{"formula": "rhombohedral HfTaCN", "sg": "R3m, rhombohedral", "xc": "RPBE", "DOS within ~0.4 eV of E_F [states/eV per atom]": 0.299}
{"formula": "orthorhombic Ir4Pd3Au3", "sg": "Pmmn, orthorhombic", "case": "periodic 2/2 multilayer", "xc": "PBEsol", "DOS within ~0.4 eV of E_F [states/eV per atom]": 1.257}
{"formula": "rhombohedral Nb2S2TeSe", "sg": "R3m, rhombohedral", "case": "periodic 2/2 multilayer", "xc": "PBE+D3(BJ)", "DOS within ~0.4 eV of E_F [states/eV per atom]": 0.754}
{"formula": "Fe2Co3Ni3", "sg": "P-4m2", "xc": "PBE", "DOS within ~0.4 eV of E_F [states/eV per atom]": 0.879, "spin polarization near the Fermi level [%]": -52.32, "max. atomic spin moment m_s [μ_B]": 2.744}
{"formula": "cubic Ta3Sn", "sg": "Pm-3n, cubic", "xc": "SCAN", "remark": "doubtful", "DOS within ~0.4 eV of E_F [states/eV per atom]": 0.866}
{"formula": "trigonal Ga2Al2SiCO2", "sg": "P3m1, trigonal", "case": "periodic 1/1 multilayer", "xc": "PBEsol", "DOS within ~0.4 eV of E_F [states/eV per atom]": 0.260}
{"formula": "Pb2CSn", "sg": "P-4m2", "xc": "LDA", "DOS within ~0.4 eV of E_F [states/eV per atom]": 0.497, "highest Γ-point phonon frequency of the simulation cell [cm⁻¹]": 474.0}
{"formula": "tetragonal AgPtCuAl", "sg": "P4/mmm, tetragonal", "case": "periodic 2/2 multilayer", "xc": "LDA", "remark": "doubtful: the k-mesh, or the interpolation on it, may be too coarse", "DOS within ~0.4 eV of E_F [states/eV per atom]": 0.275}
{"formula": "trigonal HfZrCN", "sg": "P3m1, trigonal", "case": "periodic 4/4 multilayer", "xc": "PBE", "DOS within ~0.4 eV of E_F [states/eV per atom]": 0.250}
{"formula": "cubic Be4CuMg", "sg": "F-43m, cubic", "xc": "SCAN", "DOS within ~0.4 eV of E_F [states/eV per atom]": 0.202}
{"formula": "orthorhombic SrCa", "sg": "Pmmm, orthorhombic", "case": "periodic 3/3 multilayer", "xc": "PBEsol", "DOS within ~0.4 eV of E_F [states/eV per atom]": 1.211, "direction-averaged Drude plasma frequency [eV]": 2.030, "ρ_0λ averaged over transport directions [10⁻¹⁶ Ω m²]": 34.31}
{"formula": "hexagonal HfTiZr2N4", "sg": "P-6m2, hexagonal", "case": "periodic 2/2 multilayer", "xc": "r2SCAN", "DOS within ~0.4 eV of E_F [states/eV per atom]": 0.281}
{"formula": "Hf4Pt2AlGa", "sg": "Pmmm", "case": "1 + 1 superlattice", "xc": "r2SCAN", "DOS within ~0.4 eV of E_F [states/eV per atom]": 0.747}
{"formula": "MoWSi2C4", "sg": "P3m1", "case": "2 + 2 superlattice", "xc": "r2SCAN", "DOS within ~0.4 eV of E_F [states/eV per atom]": 0.393}
{"formula": "orthorhombic PdNiGe2", "sg": "Pmn21, orthorhombic", "xc": "LDA", "DOS within ~0.4 eV of E_F [states/eV per atom]": 0.331}
{"formula": "Cu", "sg": "Fm-3m", "xc": "PBEsol", "DOS within ~0.4 eV of E_F [states/eV per atom]": 0.311}
{"formula": "hexagonal Ag3Au3InSn", "sg": "P-6m2, hexagonal", "case": "periodic 3/3 multilayer", "xc": "r2SCAN", "remark": "doubtful: the average over energy may be far from the value at the Fermi level itself, and can even change the other way", "DOS within ~0.4 eV of E_F [states/eV per atom]": 0.280}
{"formula": "orthorhombic Ni4PtGeSi2", "sg": "Pmm2, orthorhombic", "case": "periodic 1/1 multilayer", "xc": "r2SCAN", "remark": "doubtful: the average over energy may be far from the value at the Fermi level itself, and can even change the other way", "DOS within ~0.4 eV of E_F [states/eV per atom]": 0.560}
{"formula": "body-centered cubic molybdenum", "xc": "PBEsol", "DOS within ~0.4 eV of E_F [states/eV per atom]": 0.643, "direction-averaged Drude plasma frequency [eV]": 8.841, "ρ_0λ averaged over transport directions [10⁻¹⁶ Ω m²]": 5.863, "experimental value": "plasma energy = 7.2 eV (295 K, Drude fit); Mo (Im-3m): product of resistivity and mean free path = 6.2 10⁻¹⁶ Ω m² (film, 295 K, by Fuchs' model, Fuchs-Sondheimer fit of resistivity against thickness)"}
{"formula": "trigonal TiPtSe2Te2", "sg": "P3m1, trigonal", "case": "periodic 1/1 multilayer", "xc": "PBE", "remark": "doubtful", "DOS within ~0.4 eV of E_F [states/eV per atom]": 0.382}
{"formula": "trigonal GaAlNAs", "sg": "P3m1, trigonal", "xc": "PBEsol", "DOS within ~0.4 eV of E_F [states/eV per atom]": 0.149}
{"formula": "half-Heusler MnCoSb", "xc": "PBE", "DOS within ~0.4 eV of E_F [states/eV per atom]": 0.637, "spin polarization near the Fermi level [%]": 67.80, "max. atomic spin moment m_s [μ_B]": 3.184}
{"formula": "VCrMo2N4", "sg": "P-3m1", "case": "1 + 1 superlattice", "xc": "r2SCAN", "remark": "doubtful", "DOS within ~0.4 eV of E_F [states/eV per atom]": 0.559}
{"formula": "tetragonal SrFeO2", "sg": "P4/mmm, tetragonal", "xc": "revPBE", "DOS within ~0.4 eV of E_F [states/eV per atom]": 0.462, "spin polarization near the Fermi level [%]": -61.40, "max. atomic spin moment m_s [μ_B]": 2.757, "experimental value": "ordered moment = 3.6 μB (for Fe, at 10 K, by neutron diffraction, on a powder)"}
{"formula": "orthorhombic Sb3AlAs4", "sg": "Pmm2, orthorhombic", "xc": "TPSS", "DOS within ~0.4 eV of E_F [states/eV per atom]": 0.248}
{"formula": "Zr2S2SeTe", "sg": "P3m1", "xc": "LDA", "remark": "doubtful", "DOS within ~0.4 eV of E_F [states/eV per atom]": 0.205}
{"formula": "orthorhombic MnCoPt3Ni3", "sg": "Pmm2, orthorhombic", "case": "periodic 1/1 multilayer", "xc": "PBEsol", "DOS within ~0.4 eV of E_F [states/eV per atom]": 1.193, "spin polarization near the Fermi level [%]": -33.03, "max. atomic spin moment m_s [μ_B]": 3.430}
{"formula": "rhombohedral Mo2As2O", "sg": "R-3m, rhombohedral", "xc": "r2SCAN", "DOS within ~0.4 eV of E_F [states/eV per atom]": 0.669}
{"formula": "cubic VCr", "sg": "Pm-3m, cubic", "case": "periodic 1/1 multilayer", "xc": "revPBE", "DOS within ~0.4 eV of E_F [states/eV per atom]": 0.884, "direction-averaged Drude plasma frequency [eV]": 7.481, "ρ_0λ averaged over transport directions [10⁻¹⁶ Ω m²]": 5.616}
{"formula": "triclinic Co2Ni2SiGe3", "sg": "P1, triclinic", "case": "periodic 2/2 multilayer", "xc": "r2SCAN", "DOS within ~0.4 eV of E_F [states/eV per atom]": 0.322}
{"formula": "tetragonal TaTiCo4Al2", "sg": "P4/mmm, tetragonal", "case": "periodic 1/1 multilayer", "xc": "LDA", "DOS within ~0.4 eV of E_F [states/eV per atom]": 0.757}
{"formula": "DyPtBi", "sg": "F-43m", "xc": "LDA", "remark": "doubtful", "DOS within ~0.4 eV of E_F [states/eV per atom]": 2.743, "spin polarization near the Fermi level [%]": -89.10}